Computed values

Crystal  Space group  Case  Method  Remark  Result  measured
C54 titanium disilicide  -  Nb at the Ti position (Nb_Ti), 12.5% Nb doping  DFT-PBEsol  -  electronic DOS in a window of about ±0.4 eV centered on the Fermi energy 0.312 states/eV per atom  -
hexagonal antiperovskite Ba3NBi(10-10)  -  13.5 Å thick film  AM05  -  calculated minimum direct band gap 0.614 eV  -
monoclinic Hf2Ta3(1 0 0)  No. 12  20.7 Å thick film  DFT-PBEsol  doubtful: it includes the strain energy of another functional's geometry  surface energy 2.07 J m-2  -
monoclinic In2TeSe  No. 8  two-dimensional structure, 1 monolayer  PBE+D3(BJ)  -  cleaving energy 0.31 J m-2  -
δ-GaSe  P63mc  -  PET-OMAD-S+D3(BJ) (machine-learned potential)  -  ΔEf -0.52 eV/atom  GaSe (P-6m2): formation enthalpy = -159 kJ/mol, or -0.824 eV/atom (298 K)
orthorhombic Pb4HfNbTi2O12  No. 38  -  LDA+U  -  calculated energy band gap 0.00 eV  -
orthorhombic YTlBr4(0 1 0)  No. 65  10.5 Å thick film  DFT-PBE  doubtful: it includes the strain energy of another functional's geometry  surface energy 0.01 J m-2  -
orthorhombic ZrNiSi2(1 0 0)  No. 31  9.6 Å thick film  MACE-MPA-0 (machine-learned potential)  -  surface energy 1.57 J m-2  -
hexagonal WP (tungsten monophosphide)  No. 187  -  DFT-r2SCAN  -  a-axis lattice constant 3.236 Å; unit-cell edge length c 3.193 Å  -
beta-manganese(IV) oxide(1 0 0)  -  11.1 Å thick film  PW91  not the ground state  electronic DOS in a window of about ±0.2 eV centered on the Fermi energy 0.244 states/eV per atom; spin polarization ratio near the Fermi energy 99.35 %; largest local magnetic moment (spin contribution) 2.860 Bohr magnetons  -
WC-type chromium monocarbide(11-20)  -  5.3 Å thick film  PW91  doubtful  WF 4.30 eV  -
tetragonal MgZn4O5(1 0 0)  No. 82  14.4 Å thick film  rigid-ion Morse (force field)  -  surface energy 2.00 J m-2  -